First-principles data

Task: estimate the DFT-PBEsol result for ordered ZnS0.5Te0.5 in No. 156 (remark: doubtful: the gap is so narrow that the bands may be inverted).
Answer: electron effective mass 0.12 electron masses

Q: What does PBE+D4 give for hcp Cd in No. 194?
A: The volume is 21 Å³ per atom.
Experimentally, it has a volume of 21.59 Å³/atom (diffraction).

Task: estimate the DFT (r2SCAN) result for Mo2AsP in P-6m2.
Answer: calculated band gap 0.0 eV

Task: estimate the PET-OMAD-S (machine-learned potential) result for Cu3Au-type VIr3.
Answer: volume 14 Å³ per atom
When it is measured, the volume is 13.83 Å³/atom (diffraction).

Q: What does DFT-PBEsol give for ordered Mg0.75Zn0.25O in No. 139 ((001) in-plane biaxial strain of +1.2%)?
A: The lattice constant a is 4.277 Å, the lattice constant c is 8.389 Å, the density is 4.379 g/cm³, the mean distance to the nearest neighbour is 2.090 Å, the shortest distance from O to its first shell of neighbours is 2.070 Å and the longest distance from O to its first shell of neighbours is 2.138 Å.

Q: What does GLLB-SC give for delafossite CuAlO2 in No. 166 ((0001) plane strained biaxially by +1%, remaining dimensions unchanged)?
A: The calculated smallest direct gap is 4.513 eV.

Task: estimate the DFT (r2SCAN) result for rock salt ScAs (at 8 GPa).
Answer: volume 19 Å³ per atom
Measurements on ScAs (Fm-3m) at ambient pressure find a volume of 20.39 Å³/atom (diffraction).

Task: estimate the PET-OMAD-S (machine-learned potential) result for damiaoite (PtIn2).
Answer: formation energy -0.5 eV per atom

Task: estimate the DFT-PBEsol result for face-centered cubic Pt.
Answer: bulk modulus 289 GPa
Experimentally, it has a bulk modulus of 276.4 GPa (300 K).

Q: What does DFT-PBEsol give for wurtzite ZnS in P63mc (+0.8% biaxial strain in the (0001) plane) (remark: without LO-TO splitting)?
A: The highest zone-center phonon is 336 cm⁻¹.
As measured, unstrained ZnS (F-43m) has a highest zone-centre phonon of 278 cm⁻¹ (at 16 K, by Raman scattering).

Task: estimate the DFT-PBEsol result for the nickel silicide Ni3Si in No. 221 (ε_[110] = -1.6%, uniaxial).
Answer: calculated band gap 0.0 eV
In the lab, unstrained Ni3Si (Pm-3m) shows a band gap of 0 eV (metallic, no gap).

Q: What does r2SCAN+SOC give for VP in P63/mmc (on the lattice of TiP)?
A: The density of states within about 0.2 eV of the Fermi level is 1.118 states/eV per atom.